Within r2SCAN, Mg$_2$CdGe$_3$O$_6$ in Cm is found to have an atomic volume of 14.3 Å3/atom.
dhcp Ag (initially P63/mmc) was studied in GFN1-xTB (tight binding), where its atomic volume equals 18.9 Å3/atom. Measurements on it find a volume of 18.04 Å³/atom (diffraction).
Rb2AgPO4 in P21/m (at 3 GPa) was studied in PBEsol, where its atomic volume equals 15.4 Å3/atom.
PdNiGeSi in Pmm2 was studied in PBEsol, where its atomic volume equals 13.5 Å3/atom.
Within PBEsol, PbSiGe$_2$ in P3m1 (under uniaxial strain of -2.4% in the [1$\bar{1}$00] direction) is found to have an atomic volume of 25.7 Å3/atom.
ordered Ga$_{0.75}$Al$_{0.25}$As in P3m1 (under uniaxial strain of +3.6% in the [0001] direction) was studied in PBEsol, where its atomic volume equals 23.5 Å3/atom.
ordered Mg$_{0.5}$Zn$_{0.5}$In$_2$O$_4$ in F$\bar{4}$3m was studied in PBEsol, where its atomic volume equals 12.8 Å3/atom.
Within MACE-MPA-0 (machine-learned potential), Ag$_3$Pd$_3$Sn$_2$ in Pm (remark: doubtful: it relaxed to a cell whose proportions differ from the given one's by over 8%) is found to have an atomic volume of 17.8 Å3/atom.